First-principles data

r2SCAN meta-GGA predicts that CaNiIr (P4122) has a total magnetic moment per atom of 0.0 μB/atom.
the Hubbard-I limit (on PBEsol, with multiplets scaled to measurement) predicts that BaEu2ZnO5 (Immm) has a valence-band-to-4f charge-transfer energy of 3.02 eV and a Ln valence from DFT+Hubbard-I of 3.
r²SCAN+rVV10 gives Fe2O2F (C2/c) an E_AFM − EFM at the same geometry of -226.8 meV per magnetic atom, a change in E_AFM − EFM per 1% volume expansion of 6.59 meV per magnetic atom, a relative volume excess of the ferromagnetic state over the antiparallel spin state of 2.35 %, a local moment size ratio mFM/m_AFM of 1.04, a relative reduction in EFM − E_AFM at ΔV/V = +1% of 2.9 % and an energy of the ferromagnetic state relative to the antiferromagnetic state at the same geometry of 227 meV per magnetic atom.
r2SCAN meta-GGA predicts that CaBeSiO4 (Cc) has a ρ_calc of 3.01 g/cm^3, an energy relative to the most stable decomposition products of 27 meV/atom and an atomisation energy per atom of 6.30 eV per atom.
r²SCAN+D4 predicts that CH3Br (Cmc21) has an E_form of -0.2 eV per atom.
r²SCAN+rVV10 gives CsNbSe3 (P63mc) an E_form of -1.2 eV per atom.
r2SCAN meta-GGA predicts that BaEu2HfO6 (C2/m) has an average volume per atom of 19 Å3/atom.
DFT (PBE) gives LaGdFeSi2 (C2/m) a maximum local moment m_max of 7.06 μB, a magnetisation μ0M of 0.81 T, an absolute DOS spin polarization at EF of 42 % and an energy of the lowest non-ferromagnetic order relative to the ferromagnetic state of 10 meV per magnetic atom.
r2SCAN meta-GGA predicts that Mg3Zr5 (I4/mmm) has an average volume per atom of 22 Å3/atom.
r2SCAN meta-GGA gives MgNi5 (F-43m) a ρ_calc of 7.39 g/cm^3, an energy relative to the most stable decomposition products of 123 meV/atom, an atomisation energy per atom of 4.12 eV per atom and a DOS at EF of 1.14 per eV per atom.
r²SCAN+D3 predicts that Ca(OH)Cl·5H2O (P1) has an average volume per atom of 10 Å3/atom.
r2SCAN meta-GGA gives GdPtAg (Pnma) a ρ_calc of 12.17 g/cm^3, an energy relative to the most stable decomposition products of 29 meV/atom, an atomisation energy per atom of 5.01 eV per atom and a DOS at EF of 0.42 per eV per atom.
r²SCAN+rVV10 gives Tl3VO4 (thallium(I) orthovanadate) (I-42m) a total magnetic moment per atom of 0.0 μB/atom.
r²SCAN+U predicts that Ba2MnGaO5 (Imma) has an average volume per atom of 15 Å3/atom.
r2SCAN meta-GGA gives alpha-ThSi2-type lanthanum digermanide (I41/amd) a ρ_calc of 6.52 g/cm^3, an energy relative to the most stable decomposition products of 16 meV/atom, an atomisation energy per atom of 4.64 eV per atom and a DOS at EF of 0.39 per eV per atom. When it is measured, the density is 7.059 g/cm³ (α-ThSi2 type, pycnometric).
r2SCAN meta-GGA gives HfOsSi (Amm2) an E_form of -0.9 eV per atom.
r2SCAN meta-GGA predicts that LaPd6Pb (Fm-3m) has an average volume per atom of 18 Å3/atom.
r2SCAN meta-GGA gives Rb2OsO4 (P-62m) a maximum local moment m_max of 0.73 μB and a magnetisation μ0M of 0.19 T.
r2SCAN meta-GGA gives Li2MoNF5 (P-1) a ρ_calc of 3.02 g/cm^3, an energy relative to the most stable decomposition products of 45 meV/atom and an atomisation energy per atom of 4.55 eV per atom.
r2SCAN meta-GGA predicts that LiCuFe2S4 (P-1) has a ρ_calc of 3.50 g/cm^3 and an atomisation energy per atom of 4.02 eV per atom.
r2SCAN meta-GGA predicts that Ce2CrN3 (Immm) has a total magnetic moment per atom of 0.0 μB/atom.
r²SCAN+rVV10 gives LiVF4 (I41md) an average volume per atom of 11 Å3/atom.
DFT (PBE) gives BS (boron monosulfide) (R-3m) an average volume per atom of 17 Å3/atom.
HSE06 hybrid DFT gives CsMo3Se3 (P63/m) a ρ_calc of 5.89 g/cm^3. Measurements on CsMo3Se3 (P63/m) find a density of 6.15 g/cm³ (X-ray density).